DFT results

## 3R-niobium disulfide
r²SCAN+D3(BJ) results
volume: 19.4 Å³ per atom

## trigonal AgInTe₂ (silver indium telluride) [P3m1, No. 156]
LDA results
volume: 32.7 Å³ per atom
expt.: AgInTe2 (I-42d): volume = 33.02 Å³/atom (diffraction)

## trigonal ScInAl₂N₄ [P3m1, No. 156], uniaxial ε_[0001] = -3%, ε⊥ = 0
PBEsol results
static permittivity: 10.7

## trigonal Cs₂NiTeO₆ [P-3m1, No. 164]
HSE06 results
volume: 18.6 Å³ per atom

## monoclinic BaHg₄Sb₂ [C2/m, No. 12]
AM05 results
density of states within about 0.2 eV of the Fermi level: 0.388 states/eV per atom

## Zr2TeSe [P-6m2]
BEEF-vdW results
density of states within about 0.2 eV of the Fermi level: 0.386 states/eV per atom
mean Fermi velocity: 3.374 10⁵ m/s

## YTaN2O [P4mm]
PBEsol results
remark: doubtful: it relaxed to a cell whose proportions differ from the given one's by over 8%
volume: 13.3 Å³ per atom

## monoclinic CdHg₄Se₂Te₃ [C2/m, No. 12], 6 GPa
TPSS results
density of states within about 0.2 eV of the Fermi level: 0.453 states/eV per atom

## orthorhombic LaTaN₂O [Fmmm, No. 69]
mBEEF results
remark: doubtful
mean electron mass: 0.38 electron masses

## orthorhombic SrSn₂Se₃ [Immm, No. 71], -2.4% axial strain in the [010] direction
r2SCAN results
volume: 28.2 Å³ per atom

## Li2MgBr4 [Cmmm]
r2SCAN results
mean electron mass: 0.33 electron masses

## orthorhombic ordered MoGe₀.₇₅Sn₀.₂₅ [Amm2, No. 38], 1 GPa
HSE06 results
density of states within about 0.2 eV of the Fermi level: 0.556 states/eV per atom

## tetragonal EuCu₂Ga₂ [P4/nmm, No. 129]
PBEsol+U results
density of states within about 0.2 eV of the Fermi level: 0.549 states/eV per atom
spin polarisation near the Fermi level: 1.17 %
largest spin moment on one atom: 6.703 μB

## hcp nickel [P6₃/mmc, No. 194], -2% isotropic strain within the (10-10) plane
MEAM (force field) results
volume: 10.7 Å³ per atom
expt.: unstrained Ni (Fm-3m): volume = 10.94 Å³/atom (293 K, diffraction)

## B20 ruthenium monosilicide
MN15-L results
calculated smallest direct gap: 0.455 eV
expt.: band gap = 0.31 eV (activated resistivity)

## SrPt2O6 [P-31m]
HSE06 results
calculated band gap: 0.00 eV

## monoclinic TiVPtS₆ [Cm, No. 8]
rev-vdW-DF2 results
volume: 18.4 Å³ per atom

## orthorhombic Pt₅Ni₃ [Cmmm, No. 65], spin-polarized, FM
WC results
net moment: 0.33 μB per atom

## trigonal CaMg₂AsSb [P3m1, No. 156]
PBEsol results
bulk modulus: 47 GPa

## trigonal TiRuBr₆ [P-31m, No. 162], +1% isotropic strain within the (0001) plane
HLE17 results
calculated band gap: 0.78 eV

## triclinic C₁₂H₁₀Cl₂HgN₂O₄ [P-1, No. 2], 0.5 GPa
r²SCAN+D3(BJ) results
remark: doubtful
hole mass (harmonic mean over directions): 1.869 m_e

## Po [P3221]
PBEsol results
lattice constant a: 4.489 Å
lattice constant c: 6.200 Å
density: 9.623 g/cm³
mean distance to the nearest neighbour: 3.121 Å
expt.: Po (Pm-3m): density = 9.2 g/cm³ (298 K)

## tetragonal Cr₂FeGaN [P4/mmm, No. 123], +1.2% isotropic strain within the (001) plane
HSE06 results
calculated band gap: 0.00 eV

## tetragonal CoCuAl₂ [P4/mmm, No. 123]
LDA results
net moment: 0.02 μB per atom